Simulation summary

When a neutral copper interstitial in ε-In₂S₃ (30-atom cell, In-rich) is calculated with PBEsol, the energy of formation is 1.09 eV. Measurements on unstrained HfSe2 (octahedral coordination, P-3m1) find a = 3.748, c = 6.159 Å. When 1T-HfSe₂ (under +0.8% of biaxial strain in the (0001) plane) is calculated with PBE+D3(BJ), the cell parameter a is 3.745 Å and the cell parameter along the c axis is 6.056 Å. We ran PBEsol on a (110) film of CoFe (about 12 Å thick, with Ru for the outermost Fe) and found that its N(E_F) is 0.809 states/eV per atom, its spin polarisation in the vicinity of the Fermi level is -40.10 % and its largest on-site spin moment is 2.815 μB. When As substituting for Se (site 4 of 5) in HfSSe [P3m1] (6.67% As) is calculated with PBE+D3(BJ), the theoretical energy separation between the highest filled and lowest empty states is 0.000 eV. Measurements on ZnK4P2 (R-3m) find a = 5.664, c = 26.101 Å (diffraction). We ran r2SCAN on ZnK₄P₂ [R3̄m] and found that its cell parameter a is 5.631 Å and its cell parameter along the c axis is 26.10 Å. We ran rev-vdW-DF2 on LiZnPTe3Se [P1] (remark: doubtful: the cells may differ in a second way, such as a distortion that only some of them made, so their differences needn't come from the stated change) and found that its mean atomic volume is 29.7 A^3/atom. We ran r2SCAN on a (010) slab of PtIrSi₂ [P2₁/m] (3.6 Å film) and found that its electron work function is 4.81 eV. We ran r2SCAN on Y2Th6P15Cl [Cm] and found that its cell parameter a is 14.37 Å, its unit-cell edge length b is 7.687 Å and its cell parameter along the c axis is 11.77 Å. When Ga₂Fe₆Mn₆AsP [I4̄2m] is calculated with PBE, the density of states N(E) averaged over approximately E_F ± 0.4 eV is 0.709 states/eV per atom, the spin polarisation in the vicinity of the Fermi level is -3.27 % and the largest on-site spin moment is 2.038 μB. We ran PBEsol on phosphorus replacing nitrogen in TaTiCN [R3m] (25% P) and found that its density of states N(E) averaged over approximately E_F ± 0.4 eV is 0.326 states/eV per atom. When CrB₄ [Pnnm] is calculated with r2SCAN, the density of states N(E) averaged over approximately E_F ± 0.4 eV is 0.106 states/eV per atom. When the (010) surface of HfTiN [Cmmm] (3.7 Å film) is calculated with PBEsol, the density of states N(E) averaged over approximately E_F ± 0.2 eV is 0.982 states/eV per atom. We ran r2SCAN+rVV10 on a freestanding sheet of 3R-MoS₂ (3 layers) and found that its theoretical bandgap energy is 1.08 eV. When a (110) slab of Ni₂Pt₃Co [P4/mmm] (5.7 Å film) is calculated with LDA, the density of states N(E) averaged over approximately E_F ± 0.2 eV is 1.713 states/eV per atom, the spin polarisation in the vicinity of the Fermi level is -32.43 % and the largest on-site spin moment is 1.929 μB. We ran PBE on a (100) slab of CuLiBr₂ [Pmn2₁] (6.0 Å film) and found that its ionisation energy is 5.24 eV. When a freestanding sheet of GeGaSbTe₄ [R3m] (1 layer) is calculated with rev-vdW-DF2, the formation energy from the elements is -0.07 eV/atom.